At the DSH level, BiSI (C2/m, No. 12) shows a calculated band gap of 2.4 eV. As measured, BiSI (Pnma) has a band gap of 1.63 eV (band-edge photoluminescence peak at room temperature).
At the DFT-HSE06 level, MgY2GeO6 (R-3, No. 148) shows a calculated band gap of 6.8 eV.